First-principles data

When the (100) face of orthorhombic ZnTa2O6 (zinc tantalate) (Imm2) (5.6 Å slab) is calculated with r2SCAN, the theoretical Eg is 4.22 eV. Experiment gives bulk ZnTa2O6 (Pbcn) a band gap of 4.36 eV.

We ran r2SCAN on a rhombohedral In4GaAsSb4(11-20) slab (R3m) (4.5 Å slab) and found that its average distance from each atom to its closest neighbor is 2.682 Å, its vertical distance between the film's topmost and bottommost nuclei is 3.074 Å and its smallest interatomic separation is 2.595 Å.

When YScFe2CGe2 (Cm) is calculated with r2SCAN, the density of electronic states g(E) within roughly 0.4 eV on either side of the Fermi level is 0.504 states/eV per atom.

We ran PET-OMat-S (machine-learned potential) on Fe2P-type Pd2Ge and found that its GH is 35.24 GPa, its VRH-averaged elastic modulus E is 97.99 GPa, its C11 is 201.8 GPa, its C12 is 131.5 GPa, its C13 is 141.7 GPa and its C33 is 144.5 GPa.

When monoclinic Ba2BiSb3O8 (Cm) is calculated with r²SCAN+D3(BJ), the mixing energy relative to BaBi2O4 and BaSb2O4 in the C2/m structure is -0.114 meV/atom.

When tetragonal MgCd2HgSe4 (I-42m) is calculated with PET-OMat-S (machine-learned potential), the E_f is -0.67 eV per atom.

When a neutral native chlorine interstitial (Cl_i) in rhombohedral RbScIn2Cl6 (R3) (30-atom host supercell) is calculated with HSE06 (remark: doubtful: the run may have ended in a false, metastable or unconverged electronic or spin state), the theoretical maximum gap around the Fermi energy is 2.126 eV, the theoretical energy separation between the highest filled and lowest empty states is 0.000 eV, the total spin moment per cell is 0.000 μ_B and the highest spin moment of any atom is 0.000 μ_B.

When a rhombohedral Co5Cu2(11-20) slab (R-3m) (4.9 Å slab) is calculated with PBEsol, the net spin moment is 1.22 μB per atom.

We ran HSE06 on the (110) surface of KLiZnO2 (C2/m) (9.4 Å film) and found that its ionization potential (IP) is 4.48 eV.

We ran MACE-MPA-0 (machine-learned potential) on tetragonal Cr4Ru (I4/m) and found that its E_f is 0.09 eV per atom.

We ran HSE06 on monoclinic InGaS3 (Cc) and found that its median optical transition energy is 7.151 eV.

When RuFe2Ga (F-43m) is calculated with WC, the density of electronic states g(E) within roughly 0.4 eV on either side of the Fermi level is 1.056 states/eV per atom, the spin polarization around the Fermi energy is -1.53 % and the highest spin moment of any atom is 2.603 μ_B.

When a rhombohedral Sr2Ca2Zn3(10-11) slab (R-3m) (8.9 Å slab) is calculated with r2SCAN, the theoretical Eg is 0.00 eV.

When Pb substituting for Al (site 7 of 7) in Ti5Al11 (P4mm) (1 in 22) is calculated with PBEsol, the density of electronic states g(E) within roughly 0.4 eV on either side of the Fermi level is 0.485 states/eV per atom.

When orthorhombic Hf2SnSiO8 (Imm2) is calculated with SevenNet-l3i5 (machine-learned potential), the GH is 93.10 GPa, the VRH-averaged elastic modulus E is 242.2 GPa, the highest Γ-point phonon frequency of the simulation cell is 808.2 cm-1, the mixing energy relative to Sn3SiO8 and Hf3SiO8 in the Immm structure is 17.23 meV/atom, the Hill-averaged Poisson ratio is 0.300 and the vL (polycrystal) is 6.548 km/s.

When substitutional silicon on the oxygen site (Si_O) (site 5 of 5) in monoclinic Y2GeO5 (yttrium oxyorthogermanate) (C2/c) (1/20 substitution) is calculated with r2SCAN, the energy of substitution is 7.82 eV.

We ran HSEsol on substitutional tungsten on the titanium site (W_Ti) in monoclinic TiCuAl2 (Cm) (1/9 substitution) and found that its density of electronic states g(E) within roughly 0.4 eV on either side of the Fermi level is 0.466 states/eV per atom.

When a tetragonal Pb3SnSe4(110) slab (P4/mmm) (9.1 Å slab) is calculated with HISS, the E_vac − E_CBM is 3.59 eV.

When tetragonal LaAgF4 (P4/mmm) is calculated with PBEsol, the volume is 15.7 Å³/atom.

We ran r2SCAN on a neutral native oxygen interstitial (O_i) in orthorhombic Ti3VO8 (Immm) (36-atom host supercell) and found that its density of electronic states g(E) within roughly 0.4 eV on either side of the Fermi level is 0.119 states/eV per atom, its spin polarization around the Fermi energy is 26.23 %, its total spin moment per cell is 1 μ_B and its highest spin moment of any atom is 0.892 μ_B.

We ran MS1 on tetragonal Mn3N2 (trimanganese dinitride) (P4/mmm) and found that its density of electronic states g(E) within roughly 0.4 eV on either side of the Fermi level is 0.330 states/eV per atom and its highest spin moment of any atom is 3.069 μ_B. When Mn3N2 (I4/mmm) is measured, the ordered moment is 3.4 μB (for Mn, 11 K, neutron powder diffraction).

We ran HSE12 on tetragonal Cu2ZnSnSe4 (copper zinc tin selenide) (I-42m) and found that its theoretical energy separation between the highest filled and lowest empty states is 0.962 eV.

When the (010) surface of Zr2Ti2C3 (C2/m) (8.1 Å film) is calculated with PBEsol, the γ_surf is 3.13 J/m².

We ran HSE06 on orthorhombic Mg2Hf2SbAs (Cmcm) and found that its volume is 21.6 Å³/atom.

We ran HSE12s on a Ni3Sn-type Ni3In(0001) slab (4.2 Å slab) and found that its theoretical Eg is 0.00 eV. In experiments on bulk Ni3In (P63/mmc), the band gap is 0 eV (a metal, no gap).

When LiZrCoGe (F-43m) is calculated with r2SCAN, the a is 6.010 Å.

When a neutral interstitial hydrogen atom (H_i) in rhombohedral NaIrPb2O6 (R3) (relative to the pure elements, supercell of 40 atoms) is calculated with r²SCAN+SOC (remark: doubtful: it includes the strain energy of another functional's geometry), the formation energy is -0.81 eV.

When PtCu3Al4 (Im-3m) is calculated with PET-OMat-S (machine-learned potential), the E_f is -0.39 eV per atom.

When triclinic Sb2S3 (antimony(III) sulfide) (P-1) is calculated with rVV10, the theoretical maximum gap around the Fermi energy is 1.595 eV and the theoretical energy separation between the highest filled and lowest empty states is 1.595 eV. Measurements on Sb2S3 (antimonite, Pnma) find a band gap of 1.7 eV.

We ran PBEsol on a monoclinic Pb3SnSe2Te2(010) slab (Cm) (6.6 Å slab) and found that its E_vac − E_CBM is 4.07 eV.

We ran WC on the (001) surface of Nb2Mo (I4/mmm) (19.4 Å film) and found that its density of electronic states g(E) within roughly 0.2 eV on either side of the Fermi level is 1.022 states/eV per atom.

We ran r2SCAN on a tetragonal MgAc2O4(100) slab (I4/mmm) (3.9 Å slab) and found that its E_vac − E_CBM is 1.24 eV.